With r²SCAN, we obtain for Cs3AuI2 (I4/mmm, tetragonal) a length of lattice vector a of 5.417 Å, a lattice parameter c of 22.86 Å, a theoretical density of 4.205 g/cm³ and a nearest-neighbor distance averaged over all atoms of 3.763 Å.
With HSE, we obtain for MoN (P63/mmc) an average DOS within approximately ±0.2 eV of the Fermi level of 0.276 states/eV per atom.
Calculations on ZnMn2SnO6 (R3) with mBEEF (remark: doubtful: it includes the strain energy of another functional's geometry) yield a ΔEf of -1.86 eV/atom.
With LDA, we obtain for ScInN2 (P2/m, monoclinic) a calculated minimum vertical band gap of 1.586 eV.
With MN12-SX, we obtain for Ir2PdGa3 (P4/mmm) (+4.5% shear strain between [100] and [001]) an average DOS within approximately ±0.2 eV of the Fermi level of 0.176 states/eV per atom.
Calculations on Zr3AlC2N2 (P3m1, trigonal) with GGA-PBEsol yield a stiffness matrix element C33 of 436.8 GPa, a stiffness matrix element C44 of 123.1 GPa and a ν (Hill average) of 0.356.
With r²SCAN, we obtain for hexagonal La2O3 (+1% [1-100] uniaxial strain) (remark: without LO-TO splitting) a highest optical phonon frequency at Γ of 441 cm^-1. Experimentally, unstrained La2O3 (P-3m1) has a highest zone-centre phonon of 408 cm⁻¹ (single crystal, Raman spectroscopy).
With r²SCAN, we obtain for SnGe5N8 (F-43m, cubic) ((001) in-plane biaxial strain of +0.8%) a total energy per atom referenced to zero strain of 1.433 meV per atom and a mean in-plane stress (negative in compression) of 2.711 GPa.
With MS-B86bl, we obtain for HfPbO4 (Cmmm, orthorhombic) a volume of 13.6 Å^3/atom.
With rev-vdW-DF2, we obtain for AlB2-type HfB2 (-3% [11-20] uniaxial strain) (remark: without LO-TO splitting) a highest optical phonon frequency at Γ of 892 cm^-1.
With MACE-MPA-0 (machine-learned potential), we obtain for BaRh2Si (R-3m, rhombohedral) a stiffness matrix element C44 of 23.12 GPa, a ν (Hill average) of 0.322, an aggregate compressional wave velocity VP of 3.912 km s⁻¹, a speed of sound (shear waves, polycrystal) of 2.006 km s⁻¹ and a θD^el of 237.3 K.
Calculations on ZrTiTe6 (Pm, monoclinic) with rev-vdW-DF2 yield a volume of 29.1 Å^3/atom.
Calculations on YAgO2 (P2/m) with GGA-PBEsol yield a me* of 0.38 m0.
With r2SCAN+rVV10, we obtain for Ti3MoCuNi (I4/mmm, tetragonal) ((110) in-plane biaxial strain of +2%) an average DOS within approximately ±0.4 eV of the Fermi level of 1.062 states/eV per atom, a total energy per atom referenced to zero strain of 6.284 meV per atom and a mean in-plane stress (negative in compression) of 3.698 GPa.
Calculations on K2TlBiI4Br2 (P1) with MACE-MPA-0+D3(BJ) (machine-learned potential) yield a bulk modulus B of 15 GPa.
With r2SCAN+SOC, we obtain for La2Zn2Al4SiGe (Amm2, orthorhombic) a calculated band-gap energy of 0.00 eV.